Simulation summary

In experiments on unstrained ZnAl2O4 (Fd-3m), the static permittivity is 8.5 (ceramic, at 12.3 GHz). We ran DFT (PBEsol) on ZnAl2O4 spinel (Fd-3m) (-3% biaxial strain in the (110) plane) and found that its εs is 8.5.
When Al2AsSb (P-4m2) is calculated with GAM, the electron band mass is 0.09 m₀.
When unstrained Cu2ZnSnS4 (I-4) is measured, the volume is 20.02 Å³/atom (293 K, diffraction). We ran r2SCAN+D3(BJ)-ATM on stannite copper zinc tin sulphide (uniaxial [100] strain of +1.5%) and found that its volume per atom is 19.6 Å³ per atom.
We ran SevenNet-0 (machine-learned potential) on WNi2 (Immm) (biaxially strained by +1% in the (001) plane) and found that its volume per atom is 12.6 Å³ per atom.
When Zr3S4Te2 (P3m1) is calculated with LDA (VWN), the near-Fermi-level density of states (DOS, window half-width ≈ 0.2 eV) is 0.271 states/eV per atom.
We ran HSE06 hybrid DFT on TiCoAl5 (P4/mmm) (remark: doubtful: the k-mesh, or the interpolation on it, may be too coarse) and found that its near-Fermi-level density of states (DOS, window half-width ≈ 0.2 eV) is 0.263 states/eV per atom.
When Ca2RhLiN (P4/mmm) is calculated with DFT (PBEsol), the near-Fermi-level density of states (DOS, window half-width ≈ 0.2 eV) is 0.507 states/eV per atom, the shear modulus (VRH average) is 39.74 GPa, the modulus of elasticity (Hill average) is 100.2 GPa, the elastic stiffness coefficient c11 is 115.7 GPa, the elastic stiffness coefficient c12 is 11.60 GPa and the elastic stiffness coefficient c13 is 39.90 GPa.
When Zr5TiN6 (P-3m1) is calculated with PET-OMAD-S (machine-learned potential), the bulk modulus K is 244 GPa.
We ran r2SCAN meta-GGA on LT-zirconium(IV) molybdate (uniaxial [001] strain of +1%) and found that its εs is 11.9.
When Cu3Ti (Fm-3m) is calculated with DFT-LDA, the volume per atom is 12.0 Å³ per atom.
We ran r2SCAN meta-GGA on Cs3AuBr2 (I4/mmm) (on the lattice of Cs3AuI2) (remark: without LO-TO splitting) and found that its highest phonon wavenumber at q = 0 (without LO–TO splitting) is 65 cm⁻¹.
When aluminium monosulfide (AlS) (P63/mmc) is calculated with HSE06+BSE, the binding energy of the first direct exciton is 0.459 eV, the lowest dipole-allowed exciton energy is 2.801 eV and the 589 nm refractive index with excitonic contributions included is 2.737.
When ScGaN2 (P4/nmm) is calculated with vdW-DF (remark: doubtful: it includes the strain energy of another functional's geometry), the heat of formation is -1.11 eV/atom.
We ran r2SCAN+rVV10 on PbClI (Pnma) and found that its minimum optical phonon frequency ω_min at the Γ point (imaginary modes negative) is 12.55 cm⁻¹.
We ran DFT (PBEsol) on In5GaAs2Sb4 (C2) (biaxially strained by +3% in the (001) plane) and found that its strain energy Es is 13.43 meV per atom and its average in-plane stress (tensile positive) is 2.233 GPa.
We ran DFT (PBEsol) on HfPd5Zn (P4/mmm) (constrained to the NbPd5Zn lattice) and found that its bulk resistivity at room temperature is 11.1 μΩ·cm.